DFT results

Crystal  Symmetry  Case  Theory  Remark  Result  experimental value
Cd1 Mg1 Te3 Zn1  P2  -  LDA  -  V/N 27.9 Å³ per atom  -
Pd1 Zn2  Fm-3m  on the lattice of PdAl2  r²SCAN  -  lowest ω_opt(Γ) (< 0 if imaginary) 146.7 1/cm  -
Cd1 O8 Sn3 Zn1  Cm  +0.5% uniaxial strain along [010]  PBEsol  -  E_strain 0.229 meV per atom; uniaxial stress (+ tensile, − compressive) 1.125 GPa  -
Al4 Hf2 La1  I4/mmm  -  TPSS  -  mean density of states in a window of roughly ±0.2 eV centred on EF 0.933 states/eV per atom  -
L12 Pt3Sn  Pm-3m  +2% biaxial strain in the (001) plane  r²SCAN  -  lowest ω_opt(Γ) (< 0 if imaginary) 69.36 1/cm  -
K2 Na1 Sb1  F-43m  -  PBEsol  -  lowest ω_opt(Γ) (< 0 if imaginary) 76.67 1/cm; birefringence n∥ − n⊥ relative to the optic axis 0.000  -
Al4 S7 Sr1  C2/c  -2% uniaxial strain along [010]  PBEsol  -  E_strain 1.599 meV per atom; uniaxial stress (+ tensile, − compressive) -1.088 GPa  -
InGa2N3  Imm2  -  DD-PBE0  -  calculated direct band gap 1.641 eV  -
SrZn2Pd3  P6/mmm  -  PBEsol  -  mean density of states in a window of roughly ±0.4 eV centred on EF 0.322 states/eV per atom; shear modulus (VRH average) 52.63 GPa; VRH-averaged elastic modulus E 135.9 GPa; elastic stiffness constant C11 168.5 GPa; elastic stiffness constant C12 62.79 GPa; elastic stiffness constant C13 78.58 GPa  -
VPt2Se4Te2  C2/m  -  rVV10  -  V/N 23.8 Å³ per atom  -
Hf1 O8 Zn6  Fm-3m  -  HSE06  -  calculated direct band gap 2.943 eV; directional harmonic mean hole mass ⟨1/mh*⟩⁻¹ 0.845 m0; shear modulus (VRH average) 59.97 GPa; VRH-averaged elastic modulus E 158.9 GPa; elastic stiffness constant C11 201.6 GPa; elastic stiffness constant C12 126.3 GPa  -
Cu1 Ga1 Ir1 Pd1  F-43m  -2% biaxial strain in the (001) plane  WC  -  mean density of states in a window of roughly ±0.2 eV centred on EF 0.352 states/eV per atom; average vF 5.773 10⁵ m/s  -
Cu1 Nb1 Pt2  P4/mmm  -  r²SCAN  -  calculated band gap 0.00 eV  -
Co2 Cu3 Pt1  P-6m2  -  HSE06  -  calculated band gap 0.00 eV  -
Ni3 Sb1  P63/mmc  -  r²SCAN  -  mass density 9.844 g/cc; ⟨dNN⟩ 2.564 Å; a 5.231 Å; c lattice constant 4.240 Å; average distance between Sb and its 12 nearest neighbours 2.621 Å  -
wurtzite-derived Zn2PN3  -  +1% biaxial strain in the (010) plane  r²SCAN  -  E_strain 2.403 meV per atom; avg. in-plane stress (+ = tension) 3.655 GPa  -
L12 NbRh3  -  -3% biaxial strain in the (111) plane, other dimensions held  HISS  -  lowest ω_opt(Γ) (< 0 if imaginary) 168.3 1/cm  -
α-MnSe  Fm-3m  -  LDA  not the ground state  net magnetic moment μ 1.96 μB/atom  -
lead titanium oxide  P21/m  -1.5% biaxial strain in the (100) plane  r²SCAN  -  V/N 15.0 Å³ per atom  unstrained PbTiO3 (P4mm): volume = 12.67 Å³/atom (158 K, diffraction)
ordered GaP0.75Sb0.25  P3m1  -  r²SCAN  -  ΔEf -0.37 eV atom⁻¹  -
Ru1 Si1 V1  I4mm  -  RPA@r2SCAN  -  ΔEf -0.44 eV atom⁻¹  -
NaAlO2  I-42d  on the lattice of NaGaO2  HISS  -  calculated direct band gap 6.607 eV  -
Bi1 In1 S4  P2/c  -  r²SCAN  doubtful: the gap is so narrow that the bands may be inverted  electron band mass 0.26 m0  -
Ag1 In3 La2 S8  Imm2  -  revTPSS  doubtful: it includes the strain energy of another functional's geometry  ΔEf -1.00 eV atom⁻¹  -